LuO6Sc2Y [P4/mmm] by r2SCAN => heat of formation -3.28 eV/atom
ordered Sc0.5In0.5N [R-3m], (10-10) biaxial strain, ε = +1% by PBE => mean atomic volume 12.5 Å³/atom
SSeSn [R3m] by TPSS => calculated band-gap energy 0.00 eV; vs expt.: SSeSn (alloy, P-3m1): band gap 1.59 eV (nanostructure, diffuse reflectance)
BiInS4Zn [I-4], at 0.5 gigapascals by PBE => hole conductivity effective mass (directional harmonic mean) 1.022 mₑ